First-principles data

Crystal & Symmetry & System & Functional & Remark & Average volume per atom [Å3/atom] & measured \\
\hline
ZnSn₃O₄ & P4mm, No. 99 & external pressure of 2 GPa & rev-vdW-DF2 & - & 16.5 & - \\
Mg₅CuO₆ & C2/m, No. 12 & - & PBE & - & 9.6 & - \\
ScTaPd₂Si₂ & R3m, No. 160 & - & PBE & - & 18.0 & - \\
CsCl-type LiAg & Pm3̄m, No. 221 & [110] axis strained uniaxially by -2% & PBEsol & - & 15.0 & unstrained LiAg (Pm-3m): volume 15.90 Å³/atom (diffraction) \\
ordered Ta₀.₅Nb₀.₅Ru & P4/mmm, No. 123 & biaxial ε∥ = +1.5%, (001) plane & PBEsol & - & 15.7 & - \\
SnSi₁₁ & P4̄m2, No. 115 & - & PET-OMat-S (machine-learned potential) & - & 21.5 & - \\
rock-salt PbTe & Fm-3m & - & revTPSS & - & 34.4 & volume 33.90 Å³/atom (diffraction) \\
InN & - & biaxial ε∥ = -2.25%, (0001) plane & PET-OMat-S+D3(BJ) (machine-learned potential) & - & 15.3 & unstrained InN (P63mc): volume 15.39 Å³/atom (diffraction) \\
Nb₂CP & Pmc2₁, No. 26 & external pressure of 4.5 GPa & PBEsol & - & 13.5 & - \\
ferroelectric LiTaO₃ & R3c, No. 161 & [112̄0] axis strained uniaxially by +1% & PET-MAD-S 1.6 (machine-learned potential) & - & 10.5 & unstrained LiTaO3 (R3c): volume 10.56 Å³/atom (diffraction) \\
LiHgC12 & P6/mmm & - & MACE-MPA-0 (machine-learned potential) & doubtful: it relaxed to a cell whose proportions differ from the given one's by over 8% & 12.3 & - \\
WMoS₂Te₂ & P6̄m2, No. 187 & - & rev-vdW-DF2 & - & 21.3 & - \\
rock-salt MnO & - & - & r²SCAN & not the ground state & 11.0 & volume 11.02 Å³/atom (diffraction) \\
Sn2Ge5Si & R3m & -3% biaxial strain in the (0001) plane & MACE-MPA-0 (machine-learned potential) & - & 24.7 & - \\
ordered Sn₀.₀₆₂₅Ge₀.₁₈₇₅Si₀.₇₅ & Cm, No. 8 & biaxial ε∥ = +0.8%, (100) plane & PET-MAD-S 1.6 (machine-learned potential) & - & 21.6 & - \\
InB₃N₄ & R3m, No. 160 & external pressure of 3 GPa & PBE & - & 8.0 & - \\
Ga4Te3Se & P3m1 & +1% uniaxial strain along [0001] & r²SCAN+D3(BJ) & - & 29.2 & - \\
Sc₂InN₃ & P4/mmm, No. 123 & [001] axis strained uniaxially by +1.5% & MACE-MPA-0 (machine-learned potential) & - & 12.1 & - \\
rock-salt CdTe & Fm3̄m, No. 225 & biaxial ε∥ = -4.5%, (001) plane & MACE-MPA-0 (machine-learned potential) & - & 27.5 & unstrained CdTe (F-43m): volume 34.01 Å³/atom (diffraction) \\
TiV₂W₃N₆ & Imm2, No. 44 & [001] axis strained uniaxially by -3% & r²SCAN & - & 9.4 & - \\
ordered Sn₀.₅Ge₀.₅Se & P2₁/m, No. 11 & - & rev-vdW-DF2 & - & 25.6 & - \\
rock-salt HfN & Fm-3m & - & PBE & - & 11.8 & volume 11.53 Å³/atom (diffraction) \\
IrNiSi2 & P4mm & - & PBE & - & 12.9 & - \\
Sr₂TiSnO₆ & I4/m, No. 87 & [110] axis strained uniaxially by +3% & rigid-ion Morse (force field) & doubtful & 12.9 & - \\
Ga₅AlP₅As & Cm, No. 8 & - & LDA & - & 20.3 & - \\
In3Al3N5P & P3m1 & +1.5% biaxial strain in the (0001) plane & PBEsol & - & 14.7 & - \\
ordered Hf₀.₅Zr₀.₅ & P6̄m2, No. 187 & - & PBE & - & 23.0 & - \\
GeSi4C4Sn & P3m1 & +1% biaxial strain in the (10-10) plane & r²SCAN & - & 13.4 & - \\
ordered Mg₀.₅Zn₀.₅Te & P4̄m2, No. 115 & biaxial ε∥ = +0.8%, (110) plane & PBE & - & 32.2 & - \\
MgCdZn₂Te₄ & P4̄m2, No. 115 & - & r²SCAN & - & 31.5 & - \\
InB₇N₈ & Cm, No. 8 & - & PET-MAD-S 1.6+D3(BJ) (machine-learned potential) & - & 11.6 & - \\
TiSiO4 & Cmmm & - & PBE & - & 9.4 & - \\